First-principles data

Compound, Symmetry, System, Functional, Remark, Result, lab value
Al2B3N5, "I-4m2, #119", -, HSE06, -, theoretical energy gap 3.76 eV, -
gamma-nickel(II) orthosilicate, -, "(110) in-plane biaxial strain of +1.6%, no out-of-plane cell relaxation", PBEsol, -, "highest spin moment of any atom 1.583 μB; strain energy per atom 7.111 meV per atom; average in-plane normal stress (+ tensile, − compressive) 7.456 GPa", "Ni2SiO4 (Pnma): ordered moment = 2.08 μB (for Ni, the larger of two sites' moments, at 2 K, by neutron diffraction, on a powder)"
ordered Ti0.8Zr0.2, "I4/m, #87", -, PBEsol, -, heat of formation 0.07 eV per atom, -
bismuth oxyselenide (Bi2O2Se), "I4/mmm, #139", -, PBEsol, without LO-TO splitting, ω_max(Γ) 434 cm⁻¹, -
Na2Li2SrP2, R-3m, -, WC, -, heat of formation -0.74 eV per atom, -
KRh2P2, "I4/mmm, #139", -, PET-MAD-S 1.6 (machine-learned potential), -, heat of formation -0.86 eV per atom, -
Heusler TiRu2Ga, -, -, r2SCAN, without LO-TO splitting, ω_max(Γ) 226 cm⁻¹, -
Ga3In2N4Sb, "Imm2, #44", -, LDA, -, DOS within ~0.2 eV of E_F 0.140 states/eV per atom, -
Sn3AsO4F3, R3, -, r2SCAN, doubtful: two programs disagree under PBEsol, theoretical energy gap 4.03 eV, -
ordered Sc0.625Ga0.375N, "Immm, #71", -, r2SCAN, doubtful, average electron effective mass 0.35 m₀, -
Li2BeSnSe4, "I-4, #82", -, r²SCAN+D3(BJ), doubtful: it includes the strain energy of another functional's geometry, heat of formation -0.97 eV per atom, -
TaSi5C6, P3m1, -, MS-B86bl, -, average volume per atom 11.1 Å³ per atom, -
CaAlSnH, P3m1, -, PET-OMat-S+D3(BJ) (machine-learned potential), -, Voigt–Reuss–Hill shear modulus 28.39 GPa; modulus of elasticity (Hill average) 70.67 GPa; elastic stiffness constant C11 108.5 GPa; elastic stiffness constant C12 38.62 GPa; elastic stiffness constant C13 28.93 GPa; elastic stiffness constant C33 46.44 GPa, -
LaLuAg2Cu2Zn6, "Imm2, #44", +0.8% (010) biaxial strain, HSE06, -, theoretical energy gap 0.00 eV, -
aluminium tantalate (AlTaO4), "I4_1md, #109", -, HSE06, -, theoretical lowest direct band-gap energy E_dir 4.308 eV, -
L10 TiGa, -, -, LDA, -, heat of formation -0.56 eV per atom, -
Zn5Se3STe, Cm, +2% biaxial strain in the (001) plane, PBEsol, doubtful, ε(0) 10.8, -
Na2LiInBr2Cl4, P1, -, r²SCAN+D4, -, one-third of the trace of the high-frequency dielectric tensor 2.728; polarization-averaged long-wavelength refractive index 1.651, -
Ge3Sn6C, "R3m, #160", pressure: 6 GPa, HSE06, -, theoretical energy gap 0.00 eV, -
strontium zinc oxide (SrZnO2), "P3_121, #152", -, PBEsol, -, average electron effective mass 0.36 m₀, -
In3V2NiSe6, "P-62m, #189", -, HSE06, -, magnetic moment per atom 0.33 μ_B/atom, -
Sc3GaO, "Pm-3m, #221", -, r2SCAN, -, DOS within ~0.2 eV of E_F 0.590 states/eV per atom; unscreened plasma energy averaged over polarisation directions 3.641 eV; direction-averaged resistivity scaling figure of merit (ρ_0λ) 14.26 10⁻¹⁶ Ω m², -
In2CuO4, P4/ncc, -, HISS, not the ground state, magnetic moment per atom 0.14 μ_B/atom, -
rock-salt LaS, Fm-3m, -, r2SCAN, -, average volume per atom 25.5 Å³ per atom, volume = 24.24 Å³/atom (diffraction)